Calculated properties

Task: estimate the r2SCAN meta-GGA result for orthorhombic strontium stannate (space group Pnma).
Answer: magnetization M 0.0 μB per atom

Task: estimate the DFT (PBE) result for β-uranium disilicide.
Answer: magnetization M 0.0 μB per atom

Task: estimate the r2SCAN meta-GGA result for HfO2: polar orthorhombic HfO2 with 1 La, 1 O, 1 Y and 2 H added, and 2 Hf removed, in charge state −2, structure 9e12b0.
Answer: E − E_start -2.19 eV

Q: What does r2SCAN+rVV10 give for the (011) surface plane of ThTe₂ (thorium ditelluride) (space group Pnma)?
A: The E_surf is 0.6 J/m².

Task: estimate the r2SCAN meta-GGA result for ThOsSi₃ (213) (space group I4mm).
Answer: E_surf 1.7 J/m²

Q: What does r2SCAN meta-GGA give for Nd₃YTi₄O₁₄ (202̄5) (space group R3̄m)?
A: The E_surf is 1.1 J/m².

Q: What does PBE+U give for Ag(100)|ZnO|NiO|ZnO at +0.7% strain?
A: The workfunction is 3.75 eV, the ordering energy (ΔE_ord) is 66.5 meV, the film stress–thickness product is -1.85 N/m and the separation work is 0.359 J/m².

Q: What does DFT-LDA give for TbCo₂Ge₂ (space group I4/mmm)?
A: The average volume per atom is 15 Å³/atom.
In the lab, it shows a volume of 16.00 Å³/atom (diffraction).

Task: estimate the VASP (PBE) result for Ba in 10 nm of Ga18In18N36.
Answer: trap energy ET − EV 0.7397 eV, log10 of the SRH recombination lifetime -3.80 s and decimal logarithm of the internal quantum efficiency at 10 amperes per square centimetre 1.90 %

Q: What does r2SCAN meta-GGA give for AcGaGe (112̄2) (space group P6̄m2)?
A: The E_surf is 0.8 J/m².

Q: What does our DFT code (PBE) give for TiC/HfO₂ (1.8 nm)/SiO₂ (0.7 nm) with 2 N in the oxygen plane and 4 Hf in the contact plane?
A: The VGS(th) is -0.0647 V, the channel charge density is 12.2 10¹²/cm², the metal gate EWF is 4.14 eV and the separation work is 6.53 J/m².

Q: What does r2SCAN+rVV10 give for Ti₂Ni₂SnSb (space group R3m)?
A: The heat of formation is -0.6 eV/atom.